vanadium iron carbide (VFeC) (space group No. 156) (uniaxially strained by -0.8% along [0001]) was studied in PBEsol, where its unit-cell parameter a equals 2.862 Å, its length of lattice vector c equals 4.133 Å, its crystal density equals 6.730 g cm⁻³, its mean nearest-neighbour (NN) spacing equals 1.926 Å, its minimum distance from C to its nearest neighbors equals 1.892 Å and its longest C–neighbour distance in the first coordination sphere equals 1.994 Å.
V4GaAlB4 (space group Cmmm) was studied in PBEsol, where its E_f equals -0.60 eV atom⁻¹.
molybdenum phosphide (MoP) (space group No. 194) (at 10 GPa) was studied in PBE, where its average volume per atom equals 13.9 Å³/atom. In the lab, MoP (P-6m2) at ambient pressure shows a volume of 14.35 Å³/atom (diffraction).
Within mBJ, zinc tin selenide (ZnSnSe₂) (space group No. 6) is found to have a mh* (harmonic average over directions) of 0.471 m₀.
Within PBEsol, sodium chromium selenide (NaCrSe₂) (space group No. 166) (shear strain of +3% between the [0001] and [11̄00] directions) is found to have a net magnetic moment μ of 0.75 μ_B/atom. Experimentally, unstrained NaCrSe2 (R-3m) has a saturation moment per atom of 0.75 μB (single crystal, in a saturating field, 2 K, SQUID magnetometry).
Within GFN1-xTB (tight binding), β-Si₃N₄ ((112̄0) biaxial strain, ε = +1%) is found to have an electron effective mass of 1.30 m₀. As measured, Si3N4 (amorphous) has an electron mass of 0.5 m_e (film, approximate value).
Within LDA, the Be-Cu compound Be₃Cu (space group No. 12) ((010) biaxial strain, ε = -3%) is found to have a longest Cu–neighbour distance in the first coordination sphere of 2.786 Å and an εzz (z normal to the (010) plane) of 4.829 %.
wurtzite ZnO was studied in r2SCAN, where its calculated VBM–CBM gap equals 1.22 eV. When it is measured, the band gap is 3.25 eV.